Computed values

BLYP+D3 gives rhombohedral carbon dioxide (CO2) in R-3c (4 GPa) (remark: without LO-TO splitting) a highest-frequency Γ mode without LO–TO splitting of 2322 1/cm. Experimentally, CO2 (alpha-CO2 (cubic), Pa-3) has a highest zone-centre phonon of 2344 cm⁻¹ (film, 65 K, infrared transmission spectroscopy). PET-MAD-S 1.6+D3(BJ) (machine-learned potential) gives rhombohedral GaIn3Se4 in R3m (remark: without LO-TO splitting) a highest-frequency Γ mode without LO–TO splitting of 262 1/cm. PET-OMat-S+D3(BJ) (machine-learned potential) gives rhombohedral Bi2S2Se in R-3m (remark: without LO-TO splitting) a highest-frequency Γ mode without LO–TO splitting of 258 1/cm. r2SCAN meta-GGA gives monoclinic NpNa5O6 in C2/m (ε_biax = +2.25% in the (100) plane) (remark: without LO-TO splitting) a highest-frequency Γ mode without LO–TO splitting of 677 1/cm. DFT-LDA gives tetragonal MnLi2Cl4 in I-42m (remark: without LO-TO splitting) a highest-frequency Γ mode without LO–TO splitting of 388 1/cm. rVV10 predicts that trigonal WHfSe4 in P-3m1 (remark: without LO-TO splitting) has a highest-frequency Γ mode without LO–TO splitting of 236 1/cm. r2SCAN meta-GGA predicts that cubic double perovskite ZnUBa2O6 (ε_biax = +1.5% in the (001) plane) (remark: without LO-TO splitting) has a highest-frequency Γ mode without LO–TO splitting of 736 1/cm. Experimentally, unstrained ZnUBa2O6 (Fm-3m) has a highest zone-centre phonon of 762 cm⁻¹ (powder, Raman). PET-MAD-S 1.6+D3(BJ) (machine-learned potential) gives orthorhombic SbN2F5 in Immm (remark: without LO-TO splitting) a highest-frequency Γ mode without LO–TO splitting of 2422 1/cm. DFT-LDA predicts that tetragonal SiGe3 in P-4m2 (remark: without LO-TO splitting) has a highest-frequency Γ mode without LO–TO splitting of 400 1/cm. MACE-MPA-0 (machine-learned potential) predicts that monoclinic Ga8LaSr in C2/m (remark: without LO-TO splitting) has a highest-frequency Γ mode without LO–TO splitting of 219 1/cm. rVV10 predicts that triclinic C20H10N2 in P-1 (3 GPa) (remark: without LO-TO splitting) has a highest-frequency Γ mode without LO–TO splitting of 3175 1/cm. PET-OMat-S (machine-learned potential) predicts that orthorhombic ZnPtCoO4 in Imma (remark: without LO-TO splitting) has a highest-frequency Γ mode without LO–TO splitting of 589 1/cm. WC gives cubic AuTlRb2H6 in Fm-3m (remark: without LO-TO splitting) a highest-frequency Γ mode without LO–TO splitting of 1291 1/cm. MACE-MPA-0 (machine-learned potential) predicts that Al5Te6 in C2/m (remark: without LO-TO splitting) has a highest-frequency Γ mode without LO–TO splitting of 272 1/cm. SevenNet-0 (machine-learned potential) gives monoclinic FeTa4Hf in C2/m (remark: doubtful: it relaxed to a cell whose proportions differ from the given one's by over 8%; without LO-TO splitting) a highest-frequency Γ mode without LO–TO splitting of 205 1/cm. DFT (PBEsol) gives cubic PbTi3O in Pm-3m (remark: without LO-TO splitting) a highest-frequency Γ mode without LO–TO splitting of 494 1/cm. r2SCAN meta-GGA gives trigonal RhLiRbF6 in P312 (remark: without LO-TO splitting) a highest-frequency Γ mode without LO–TO splitting of 600 1/cm. PET-OMat-S (machine-learned potential) predicts that trigonal WGaLaO6 in P312 (remark: without LO-TO splitting) has a highest-frequency Γ mode without LO–TO splitting of 762 1/cm. DFT (PBEsol) predicts that NiGa2 in P4/mmm (remark: without LO-TO splitting) has a highest-frequency Γ mode without LO–TO splitting of 278 1/cm. SevenNet-l3i5 (machine-learned potential) gives orthorhombic Zn8S3O2SeTe2 in Pmm2 (remark: without LO-TO splitting) a highest-frequency Γ mode without LO–TO splitting of 411 1/cm. PET-OMat-S (machine-learned potential) gives tetragonal VTaTi2N2 in P4mm (remark: without LO-TO splitting) a highest-frequency Γ mode without LO–TO splitting of 634 1/cm. PET-OMat-S (machine-learned potential) gives trigonal Al2CrV3C2 in P3m1 (remark: without LO-TO splitting) a highest-frequency Γ mode without LO–TO splitting of 685 1/cm. SevenNet-l3i5 (machine-learned potential) gives tetragonal neptunium (Np) in P4/nmm (remark: without LO-TO splitting) a highest-frequency Γ mode without LO–TO splitting of 134 1/cm. PBEsol+U+D3(BJ) gives LuSc2ZnN in P4/mmm (remark: without LO-TO splitting) a highest-frequency Γ mode without LO–TO splitting of 497 1/cm. rev-vdW-DF2 gives trigonal PbCa2Br6 in P-31m (remark: without LO-TO splitting) a highest-frequency Γ mode without LO–TO splitting of 203 1/cm. SevenNet-l3i5 (machine-learned potential) predicts that tetragonal AlNi2In in P4/mmm (remark: without LO-TO splitting) has a highest-frequency Γ mode without LO–TO splitting of 250 1/cm. PET-MAD-S 1.6+D3(BJ) (machine-learned potential) gives tetragonal CClN in I4mm (remark: without LO-TO splitting) a highest-frequency Γ mode without LO–TO splitting of 2212 1/cm. Measurements on CClN (Pmmn) find a highest zone-centre phonon of 2210 cm⁻¹ (polycrystal, 78 K, Raman). PET-OMat-S (machine-learned potential) predicts that monoclinic SnBi4S4 in C2/m (remark: without LO-TO splitting) has a highest-frequency Γ mode without LO–TO splitting of 235 1/cm. PET-OMat-S (machine-learned potential) gives tetragonal SnNiPt5Si2 in I-4m2 (remark: without LO-TO splitting) a highest-frequency Γ mode without LO–TO splitting of 382 1/cm. PET-OMat-S (machine-learned potential) predicts that trigonal Sn2Pb3MgS6 in P3m1 (remark: without LO-TO splitting) has a highest-frequency Γ mode without LO–TO splitting of 270 1/cm. DFT (PBEsol) gives tetragonal Cu2La3 in I4/mmm (remark: without LO-TO splitting) a highest-frequency Γ mode without LO–TO splitting of 114 1/cm. CHGNet 0.3.0 (machine-learned potential) predicts that FePtO4 in Imm2 (remark: without LO-TO splitting) has a highest-frequency Γ mode without LO–TO splitting of 591 1/cm.